## LiInSe2 (Pna21), (010) surface, 8.6 Å film
DFT (PBE) results
theoretical band gap: 1.9 eV
measured: bulk LiInSe2 (Pna21): band gap = 2.83 eV (300 K, UV-vis-NIR transmission)

## TiCrC₂ (titanium chromium carbide) (R3̄m), (112̄0) face, 8.8 Å thin film
DFT (PBE) results
remark: doubtful
workfunction: 4.3 eV

## Cu₂InAlO₄ (copper indium aluminum oxide) (P1̄), Zn atom occupying an Al lattice site, 1 of 4 replaced
WC results
remark: doubtful: it includes the strain energy of another functional's geometry
energy of substitution: 4.1 eV

## GaSBr (Pmmn)
DFT-LDA results
volume: 22 Å^3/atom

## HfTiO4, (100) film, about 12 Å thick (on the ordered crystal's own axes)
HSEsol results
theoretical lowest direct band-gap energy E_dir: 5.251 eV

## lead zirconate titanate 50/50 (P4mm), Cl atom occupying an O lattice site (next to 1 Zr), 1 of 18 replaced
SevenNet-0 (machine-learned potential) results
energy of substitution: 2.0 eV

## TiCo6Ge6 (P6/mmm), (10-11) surface, 7.6 Å film
r2SCAN meta-GGA results
theoretical band gap: 0.0 eV

## Sb₄SeS₃Te₂ (Pm)
PET-OMat-S+D3(BJ) (machine-learned potential) results
volume: 27 Å^3/atom

## hafnium dioxide, 2D form
HSE06 hybrid DFT results
theoretical largest energy gap near the Fermi level: 6.445 eV
theoretical energy separation between the highest filled and lowest empty states: 6.445 eV

## w-BN (P63mc), (11-20) surface, 10.2 Å film
r2SCAN meta-GGA results
remark: doubtful: it includes the strain energy of another functional's geometry
surface energy γ: 2.4 J m⁻²

## ordered Ta₀.₅Nb₀.₅B (Amm2), (010) face, 8.2 Å thin film
DFT (PBEsol) results
theoretical band gap: 0.0 eV

## LiGeSiN₃ (Cm)
PET-OMAD-S (machine-learned potential) results
formation energy from the elements: -0.9 eV atom⁻¹

## perovskite potassium trifluoromagnesate (Pm3̄m)
PBE0 results
theoretical largest energy gap near the Fermi level: 10.42 eV
theoretical energy separation between the highest filled and lowest empty states: 10.42 eV

## Fe2TeSO8F2 (C2), neutral O interstitial, 28-atom cell, from the pure elements
DFT (PBEsol) results
defect formation energy: 1.8 eV

## nickel monotelluride, slab cut parallel to the (112̄0) plane, approximately 8 Å thick, with S on the outermost Te sites
DFT (PBEsol) results
mean nearest-neighbour distance: 2.375 Å
vertical height h between the lowest and highest atoms: 5.444 Å
nearest-neighbor distance between a substituted site and the rest of the film: 2.225 Å

## HfSnS₂Se₂ (Pm), 2D form, layer count 2
rev-vdW-DF2 results
remark: doubtful
workfunction: 6.0 eV

## Ga₃AlN₂P₂ (Cmm2)
DFT-LDA results
Hill-averaged shear modulus G_H: 68.01 GPa
VRH Young's modulus: 173.1 GPa
Poisson's ratio (Voigt–Reuss–Hill average): 0.273
Vickers hardness H_V from an empirical formula: 10.27 GPa
polycrystalline longitudinal elastic wave velocity v_l: 6.915 km/s
S-wave velocity of the polycrystalline material: 3.866 km/s

## AgIn₂ intermetallic (P3̄m1), (101̄1) face, 13.4 Å thin film
DFT (PBE) results
mean nearest-neighbour distance: 2.864 Å
z_max − z_min of the slab's atomic positions: 12.94 Å
minimum atomic pair distance r_min: 2.798 Å

## diplatinum silicide (I4/mmm), (100) face, 7.9 Å thin film
DFT (PBE) results
N(E) within ~0.2 eV of E_F: 0.563 states/eV per atom

## RhCuAl₄ intermetallic (I422), (100) face, 6.0 Å thin film
r2SCAN meta-GGA results
remark: doubtful: it includes the strain energy of another functional's geometry
surface energy γ: 1.6 J m⁻²

## La2Pd2Cd (P4/mbm)
r2SCAN+rVV10 results
theoretical band gap: 0.0 eV

## Ge₃SSeTe (P3m1), (112̄0) face, 5.9 Å thin film
AM05 results
remark: doubtful: it includes the strain energy of another functional's geometry
surface energy γ: 0.4 J m⁻²

## ordered Ge₀.₅Si₀.₅O₂ (Cmmm), N atom occupying an O lattice site (next to 2 Ge and 1 Si), 1 of 16 replaced
DFT (PBEsol) results
theoretical largest energy gap near the Fermi level: 1.702 eV
theoretical energy separation between the highest filled and lowest empty states: 0.429 eV

## AlIn3Ga2As6 (P1)
DFT (PBE) results
energy relative to the composition-weighted average of In₂GaAs₃ and Al₂GaAs₃ in their Imm2 forms: 5.766 meV atom⁻¹

## Pd6Ge2Si (P-62m)
DFT (PBE) results
compression modulus: 161 GPa

## 24H-cadmium diiodide (P3m1), 2D form, number of layers: 1
optB88-vdW results
cleavage energy: 0.2 J m⁻²

## Al₆P₃Sb₂As (Pm)
r2SCAN meta-GGA results
remark: doubtful
directionally averaged hole effective mass (harmonic mean): 0.291 m_e

## LaSO (Cmce), (110) face, 10.7 Å thin film
r2SCAN+D3(BJ) results
surface energy γ: 1.2 J m⁻²

## Na₄Ta₃SbO₁₂ (P1̄)
SevenNet-0 (machine-learned potential) results
volume: 12 Å^3/atom

## Ag2As2S3Te2Se (Cm)
DFT (PBE) results
remark: doubtful: the cell and its end members may not have kept one structure
energy relative to the composition-weighted average of Ag₂As₂S₃Te₃ and Ag₂As₂S₃Se₃ in their Cm forms: -0.880 meV atom⁻¹

## InGaPAs (P3m1), neutral antisite Ga on the As sublattice, vs. pure elements, 36 atoms/cell
DFT (PBE) results
defect formation energy: 1.8 eV

## ilmenite-type magnesium metagermanate (R3̄), (101̄1) face, 8.2 Å thin film
DFT (PBE) results
conduction band minimum below the vacuum level: 4.0 eV